DFT results

Li$_3$TaO$_4$ (space group Pmn2$_1$) by GGA-PBE → energy of formation -2.49 eV per atom
LaLuS3 (space group Cmcm), gap: HSE06, wavelength: 589, thickness: 500 by PBE with spin-orbit coupling, by independent particles and with the shift to HSE06's gap, where absorption reaches 1 per μm (remark: by direct transitions alone, 1.08 eV above the indirect gap) → photon energy at which absorption reaches 1 per μm with spin-orbit coupling 2.61 eV
Ti$_2$VFe$_4$Al (space group R$\bar{3}$m) by r²SCAN → density 6.86 g/cm³, energy above competing phases 13 meV/atom, cohesive energy 4.78 eV/atom
AgBiP$_2$Se$_6$ (space group R3) by vdW-DF-cx → volume 24.9 Å³ per atom [measured: AgBiP2Se6 (R-3): volume 25.30 Å³/atom (293 K, diffraction)]
BaMnF4 (space group Cmc21) by r²SCAN+U → volume 15.9 Å³ per atom [measured: volume 16.13 Å³/atom (296 K, diffraction)]
3R-ZrCl$_2$ by r²SCAN+D4 → density 4.10 g/cm³, energy above competing phases -92 meV/atom
K3Fe2Cl9 (space group C2) by r²SCAN+U+rVV10 → largest atomic moment 3.97 μB, magnetisation 0.00 T, lead of parallel spins over the best other order -60 meV per magnetic atom
LuNi$_3$Si$_2$ (space group P6/mmm) by r²SCAN → density 8.47 g/cm³, cohesive energy 5.33 eV/atom, states at Fermi level 0.60 per eV per atom
Nb2Tl13In2S3 (space group P-6m2) by r²SCAN → energy of formation -0.31 eV per atom
RbICl$_2$ (space group R$\bar{3}$m) by r²SCAN → volume 33.8 Å³ per atom
ZrAsBr (space group Pmmn) by r²SCAN+rVV10 → volume 26.7 Å³ per atom
Li$_2$ZnS$_2$ (space group P3m1), spin polarization neglected by r²SCAN → energy of formation -1.26 eV per atom
Cu2TcO3 (space group C2/m) by r²SCAN → density 6.28 g/cm³, energy above competing phases 101 meV/atom, cohesive energy 4.75 eV/atom
ZrBeB$_2$ (space group P3m1) by a learned potential, on a structure that the potential relaxed and DFT didn't → volume by a learned potential, on a structure that it relaxed and DFT didn't 10.19 Å³ per atom, formation energy by a learned potential, on a structure that it relaxed and DFT didn't -0.490 eV per atom, energy above rivals by a learned potential, on a structure that it relaxed and DFT didn't 319 meV per atom
HgAl2PoTe3 (space group Cm) by r²SCAN+rVV10 → calculated least direct gap 1.55 eV
CsH (space group I4/mcm) by r²SCAN → density 2.52 g/cm³, energy above competing phases 53 meV/atom, cohesive energy 1.72 eV/atom [measured: CsH (Fm-3m): cohesive energy 82 kcal/mol, or 1.78 eV per atom (atomization energy per formula unit); CsH (cubic, Fm-3m): density 3.41 g/cm³]
BeBO$_2$F (space group Cc) by GGA-PBE → volume 8.9 Å³ per atom
Y$_2$Ni$_2$Al (space group Immm) by r²SCAN+rVV10 → net moment 0.00 μB per atom
LaNi$_2$Ga$_2$ (space group I4/mmm) by r²SCAN → lowest plasma frequency of any direction 4.70 eV, highest plasma frequency of any direction 5.16 eV, root-mean-square Fermi velocity 4.23 10⁵ m/s, resistivity times mean free path 9.7 10⁻¹⁶ Ω m², resistivity times mean free path, along the best axis 9.5 10⁻¹⁶ Ω m², resistivity times mean free path, along the worst axis 9.8 10⁻¹⁶ Ω m²
Th$_2$ONTe$_2$ (space group Immm) by r²SCAN → density 8.73 g/cm³, energy above competing phases 35 meV/atom, cohesive energy 6.29 eV/atom
NbCo$_2$Al$_5$ (space group I4/mmm) by r²SCAN → density 5.30 g/cm³, energy above competing phases 18 meV/atom, cohesive energy 4.72 eV/atom, states at Fermi level 0.11 per eV per atom
scheelite-type PbWO$_4$ (space group I4$_1$/a) by a Pourbaix diagram (r²SCAN, with tabulated energies of ions and oxides) → largest share of its atoms other than O and H that dissolve or leave as gas from pH 5 to 9 and from 0.6 to 1 V 0.0 %, volume of the solids with oxygen that it turns into where it is least stable from pH 5 to 9 and from 0.6 to 1 V, over its own 0.0, largest driving force to decompose in water from pH 5 to 9 and from 0.6 to 1 V 0.00 eV per atom, log10 of its highest solubility in mol/kg from pH 5 to 9 and from 0.6 to 1 V -7.0
LiNi$_2$P$_2$ (space group I4/mmm) by r²SCAN → density 4.85 g/cm³, energy above competing phases -13 meV/atom, cohesive energy 4.18 eV/atom, states at Fermi level 0.48 per eV per atom
CuMn$_2$PN$_4$ (space group I$\bar{4}$2m) by r²SCAN → net moment 1.00 μB per atom